First-principles data

Within ωB97M-V/SMD//B3LYP-D4, the fifth transition state in the aqueous oxidation of the Ge-Sn bond of GeF3-SnH3 (a cluster model of GeSn) by peracetic acid (3 further explicit waters, etchant at 1 mol/L, multistep oxidation; at this point: Ge-O forms and O-O breaks) is found to have an IAO atomic charge at the Ge centre of 1.08 e, an IAO atomic charge on the departing Sn atom of 1.03 e and a WBI(Ge–O, forming) of 0.29.

C on O's site in rutile SnO2 in P42/mnm (charge -1, spin 1/2, about C2v symmetry, nucleus: C with 3 Sn at 2.06 to 2.08 Å, part of the defect and with the most spin) was studied in hybrid DFT (HSE06), where its carbon-13 contact hyperfine coupling equals 87.7 MHz, its ¹³C anisotropic hyperfine parameter b (A∥ = a + 2b) equals 71.7 MHz, its spin density integrated over the atom's Voronoi cell equals 0.885 electrons, its s-orbital spin population in the atom's PAW sphere equals 0.027 electrons and its p-orbital spin population in the atom's PAW sphere equals 0.415 electrons.

gaseous SnH2(CO) (name: carbonyldihydridotin) was studied in CCSD(T)//ωB97X-D3(BJ) (remark: not checked against measurements), where its IP_vert equals 8.62 eV, its first adiabatic ionization energy equals 8.20 eV, its EA (adiabatic) equals 0.69 eV and its vertical electron detachment energy of the anion equals 1.15 eV.

The etch step (*Si)2(*SiCl)Si• + HBr(g) → (*Si)2(*SiCl)SiBr + H(g) (the dangling bond taking Br from HBr) on dimer-reconstructed Si(100)-(2×1) surface with each dimer atom capped by one Cl (cell area 1.18 nm²) was studied in transition-state theory on RPBE//r2SCAN+rVV10 (remark: r2SCAN+rVV10 missed its lab check on barriers; semilocal DFT tends to lower or remove radicals' barriers), where its log10 of the rate of passing over the activation barrier in s⁻¹ per available site, gas reactant at 1 Torr, 25 °C equals -8.9, its log10 of the rate of passing over the activation barrier in s⁻¹ per available site, gas reactant at 1 Torr, 250 °C equals -3.4 and its log10 of the rate of passing over the activation barrier in s⁻¹ per available site, gas reactant at 1 Torr, 600 °C equals -0.2.

Within r2SCAN+rVV10, polar orthorhombic (Pca21) HfO2 with Nb on 12.5% of the cation sites and N on 6.25% of the anion sites (stress-free, one quasi-random Hf28Nb4O60N4 cell, uniform polarization reversal with oxygen crossing the cation planes, through Pbcm) is found to have a volume per cation site (TS) of 32.32 Å3 and a computed band-gap energy (at the transition state) of 3.06 eV.

Within harmonic transition-state theory on RPBE//rev-vdW-DF2, SiCl₄* → SiCl₃* + Cl* on the Si-terminated tetragonal MoSi₂(112) surface is found to have a common logarithm of the rate constant of the back reaction in s⁻¹ per site, at 300 °C and unit coverages of -9.3 and a log10 of the reactive uptake coefficient per gas-surface collision at T = 300 °C of -15.4.

Within a collision-limit estimate on ωB97M-V//PBE0-D3(BJ), the gas-phase reaction Cu(acac) → Cu + acac (acac: acetylacetonato) (remark: not checked against measurements) is found to have a log10(k∞,max/s⁻¹) at 200 °C of -19.1, a log10(k∞,max/s⁻¹) at 300 °C of -12.7 and a log10(k∞,max/s⁻¹) at 400 °C of -8.2.

The etch step (*N)2(*NH)ZrF + HF(g) + H2O(g) → (*N)2ZrF2···*NH2 + H2O(g) (HF adding across the Zr-N back bond (to *NH), with H2O as the proton's relay; Zr in place of the reacting Si atom; the site also has a dative bond to *NH) on β-Si₃N₄(0001) with 6.0 × 10¹⁴ NH₂/cm² and 6.0 × 10¹⁴ NH/cm² (in-plane cell area of 1.50 nm²) was studied in HSE06-D3(BJ)//r2SCAN+rVV10 (remark: r2SCAN+rVV10 missed its lab check on barriers), where its E_act (adsorbed reactants → TS) equals 0.41 eV, its energy of the transition state with respect to the infinitely separated reactants equals -0.76 eV and its reverse activation energy relative to the adsorbed products equals 1.09 eV.

An ordered monolayer of the alkyne C6H10 (R-C≡CH → RCC* + ½ H2, R = butyl) on clean Cu(100) (3.94 molecules/nm², 1 per cell) was studied in r2SCAN+rVV10 on rev-vdW-DF2 geometries (remark: this kind of calculation missed its lab check; such changes were mostly too negative), where its change in work function after coating (Δφ) equals -1.60 eV.

Mg substituting for one Pd atom at a depth of 2.3 Å in Pd(111) was studied in rev-vdW-DF2 (remark: this method missed its lab check on pure metals), where its substitution energy of Mg for Pd relative to bulk Mg and bulk Pd equals -2.35 eV and its segregation energy ΔE_seg referenced to a like site 4.5 Å beneath the surface (negative values favour this site) equals -0.18 eV.

WF₆ on TiN(111) capped by 1 ML O in the N lattice sites of the next layer (1.08 intact molecules per nm²) was studied in r2SCAN+rVV10 (remark: an idealized termination), where its deformation energy of the surface equals 0.00 eV, its molecular deformation energy on adsorption equals 0.00 eV, its adsorbate-surface interaction energy E_int at the adsorbed geometry equals -0.34 eV and its nonlocal correlation contribution to the adsorption energy (dispersion) equals -0.26 eV.

Within rev-vdW-DF2, the reaction Ru(EtCp)2* + O* → Ru(EtCp)* + cyclo[C(CH2CH3)(O)CHCHCHCH]* on Ru(10-15) (remark: this method puts whole depositions too far uphill) is found to have a ΔE of reaction with adsorbates at infinite separation of -0.99 eV.

The complex formed by a hydrogen interstitial defect and a hydrogen interstitial defect in rutile TiO₂ in P4₂/mnm, tetragonal (charge 0, spin 1, about C1 symmetry, nucleus: O with 3 Ti at 1.87 to 2.03 Å, 5.85 Å from the atom with the most spin) was studied in hybrid DFT (HSE06), where its a_iso(¹⁷O) equals 3.04 MHz, its electron–nuclear dipolar coupling constant T for ¹⁷O (A∥ = A_iso + 2T) equals -1.39 MHz, its spin density integrated over the atom's Voronoi cell equals 0.015 electrons, its s-orbital spin population in the atom's PAW sphere equals -0.001 electrons and its p-orbital spin population in the atom's PAW sphere equals -0.008 electrons.

An O atom (bonded to 1 In and 2 Zn; 3.31 Å from the defect) at an O vacancy holding one H (charge -1; as H on metal; the missing O was bonded to 2 In and 2 Zn; nearest metals Zn at 1.8 Å, Zn at 1.9 Å, In at 2.1 Å, In at 2.5 Å and Zn at 3.6 Å) in amorphous phase of In-Ga-Zn-O with 4:2:3 cation stoichiometry was studied in DFT (r2SCAN) (remark: not checked against measurements; a learned potential made the glass; it may ionize in a larger cell; metals trap two of the electrons, and in HSE06 such forms are almost never as stable as charge +1; without the cell's charged background, about 0.2 eV higher per unit of positive charge; with the core hole its sign may differ), where its O 1s binding energy shift without final-state effects, relative to the O average in the defect-free film equals -0.62 eV and its O 1s binding energy shift in the initial-state approximation, relative to the same atom without the defect equals -0.18 eV.

Within RPBE//r2SCAN+rVV10, the etch step *HfF5 + *O + HF(g) + H2O(g) → *HfF5-F + *O-H + H2O(g) (HF splitting its H-F bond over HfF5 and O, with H2O as the proton's relay) on fluorinated monoclinic HfO₂(1̄11) surface at a F coverage of 18.3 nm⁻² (cell area 1.31 nm²) (remark: not checked against measurements; other bonds change too; the product isn't quite the equation's; the surface is metastable, as it has a lower form) is found to have a net reaction energy including product desorption, relative to the separated reactants of 0.87 eV, a reaction energy to the adsorbed products, referenced to the separated reactants, excluding desorption of 0.85 eV and an energy of the desorbed gaseous product relative to its adsorbed state of 0.03 eV.

Within hybrid DFT (HSE06), interstitial hydrogen near the interface between SiO₂ and Si(111) (9.0 Å into the Si from interface 2, bonded to 2 Si at charge +1, bonded to 1 Si at charge -1) (remark: one site in one model) is found to have a net spin magnetic moment in charge state -1 of 0.00 μB, a nearest-neighbour distance of the H atom (H–Si), q = -1 of 1.699 Å and a q_IAO(H), charge state -1 of -0.25 e.

the Si-terminated C54-TiSi₂(111) slab with one Ni-for-Si substitution in its top atomic layer (axis convention a < b < c) was studied in rev-vdW-DF2 (remark: the clean surface is partly reconstructed), where its h_Ni above the clean-surface top atomic plane equals -0.22 Å, its Ni displacement from the ideal lattice site equals 0.32 Å, its distance between Ni and the closest Si atom equals 2.16 Å, its distance between Ni and the closest Ti atom equals 2.55 Å, its Bader effective charge of Ni equals -0.84 e and its largest atomic displacement in the host lattice equals 0.20 Å.

TaRuB in Pmma, orthorhombic (r²SCAN geometry, b < c < a setting) was studied in r2SCAN + SOC, where its areal ballistic conductance for transport normal to the (001) plane equals 0.199 ×10¹⁵ S/m², its areal ballistic conductance for transport normal to the (100) plane equals 0.374 ×10¹⁵ S/m², its areal ballistic conductance for transport normal to the (010) plane equals 0.880 ×10¹⁵ S/m², its areal ballistic conductance for transport normal to the (110) plane equals 0.852 ×10¹⁵ S/m², its areal ballistic conductance for transport normal to the (101) plane equals 0.268 ×10¹⁵ S/m² and its areal ballistic conductance for transport normal to the (011) plane equals 0.790 ×10¹⁵ S/m².

Within rev-vdW-DF2, an ordered monolayer of the phosphonic acid C12H27O3P (R-PO(OH)2 → RPO3* + H2, R = dodecyl) on clean Mo(110) (4.77 molecules/nm², 1 per cell) (remark: this kind of calculation missed its lab check; such changes were mostly too negative) is found to have a change in work function after coating (Δφ) of -1.32 eV.

the gas-phase reaction CuH → Cu + H was studied in ωB97M(2)//PBE0-D3(BJ) (remark: not checked against measurements), where its ΔH_diss(298 K) of the bond equals 271.2 kJ/mol.

A titanium-on-boron substitution in Al₇BN₈ in Cm, monoclinic (atomically ordered alloy) was studied in r2SCAN with HSE06 band edges (remark: this method missed its lab check), where its most positive stable charge state equals 1 e and its minimum stable charge state equals -1 e.

Within r2SCAN with semicore states, a Ga atom (bonded to 4 O at 1.81 to 1.88 Å) in InGaZnO₄ quenched into the amorphous state at 3 K ps⁻¹ (melt-quench model no. 1, without defects) (remark: such values missed their lab check; a learned potential made the glass) is found to have a ⁷¹Ga quadrupole coupling C_Q (eQV_zz/h) of -14.2 MHz.

Within r2SCAN+rVV10, the reaction O-H* + MoCl5 → O-MoCl4* + HCl at a full inhibitor layer of (dimethylamino)trimethylsilane (bound by SiMe3(NMe2) + H* → SiC3H9* + C2H7N; 2.8 per nm²) on amorphous SiO₂ with 4.1×10¹⁴ OH/cm² (supercell area of 1.45 nm²) (remark: not checked against measurements; one patch of a glass that a learned potential made; the separated products may be too high; the slab has a lower form) is found to have an energy of the separated products relative to the separated reactants of 0.57 eV.

the electron-induced fragmentation of gas-phase BN into B⁺, a neutral nitrogen atom and 2 outgoing electrons (parent molecule: boron mononitride) was studied in PBE0-D3(BJ)//ωB97X-D3(BJ) (remark: not checked against measurements), where its thermochemical reaction threshold ΔE(0 K) equals 13.36 eV.

When MoPt (Pmma) is measured, a = 4.475, b = 2.729, c = 4.914 Å (on the paper's own axes). Within DFT (PBEsol), MoPt in Pmma, orthorhombic is found to have a unit-cell parameter a of 4.454 Å, a b-axis lattice constant of 2.7192 Å and a unit cell dimension c of 4.9136 Å.

Within DFT (PBEsol), the hcp-Ru(0001)/bcc-Mo(001) interface (bottom-to-top order, 5:3 surface-cell match, maximum strain 2.6%, 14° twist between close-packed rows of successive crystals) (remark: the same calculation in r2SCAN missed its lab check; an idealized interface; a lower structure may exist) is found to have a Ru/Mo work of adhesion, Ru lower and Mo upper of 5.03 J m-2.

Within PBE0-D3(BJ) on r2SCAN+rVV10 geometries, one Cl2 molecule in Si₃₀C₁₀O₅₅H₃₀ supercell representing OSG (SiCOH) with 1 terminal methyl per 3 Si (remark: not checked against measurements; the glass is a bond-switching model) is found to have a solution energy E_sol at the lowest-energy site (gas-phase reference, negative = bound, median over 5 simulation cells) of -0.49 eV.

a (100) superlattice of anatase TiO2 and SiO2 (1 and 1 cation planes in turn, stress-free, space group P21/m, the ideal anatase cell's axes) was studied in DFT (PBEsol) (remark: not checked against measurements), where its unit cell parameter a equals 3.597 Å, its b lattice parameter equals 3.535 Å, its cell length c equals 9.344 Å, its V/f.u. equals 29.62 Å3 and its largest deviation of α, β or γ from 90° equals 4.2 deg.

the transition state of the gas-phase silylation TiBr4 + SiHCl3 → Ti(SiCl3)Br3 + HBr (singlet path) was studied in ωB97X-D3(BJ), where its r_Ti–Br (breaking bond) equals 2.65 Å, its Mayer bond order for the Ti-Br bond being cleaved equals 0.58, its r_H–Si (breaking bond) equals 2.06 Å, its Mayer bond order for the H-Si bond being cleaved equals 0.09, its r_Ti–Si (forming bond) equals 2.66 Å and its Mayer bond order of the forming Ti-Si bond equals 0.76.

An O atom (bonded to 3 In and 1 Ga; 2.70 Å from the defect) at an O vacancy holding one H (charge -1; as H on metal; the missing O was bonded to 4 In; nearest metals Ga at 1.6 Å, In at 2.2 Å, In at 2.3 Å, In at 2.6 Å and In at 3.7 Å) in amorphous In-Ga-O with In:Ga = 3:1 was studied in LAK on r2SCAN geometries (remark: such values missed their lab check; a learned potential made the glass; it may ionize in a larger cell; metals trap two of the electrons, and in HSE06 such forms are almost never as stable as charge +1), where its C_Q (e²qQ/h) of ¹⁷O equals 3.34 MHz.

Within PBEsol ΔSCF on r2SCAN+rVV10 geometries, a C atom (bonded to H and 2 C, and to 2 W of the surface; C-C 1.48 to 1.52 Å, C-surface W 2.29 to 2.49 Å) of intact adsorbed RuCp2 on bare W(110) (coverage 0.88 per nm²) (remark: not checked against measurements; partly dissociated, with a bond stretched by over 18%) is found to have a C 1s CLS (reference: C bonded to H, 2 C and Ru in RuCp2 gas, adsorbate-free surface WF added) of -0.28 eV.

B2 RhAl was studied in optB88-vdW//rev-vdW-DF2, where its harmonic formation enthalpy at 298 K equals -1.072 eV/atom.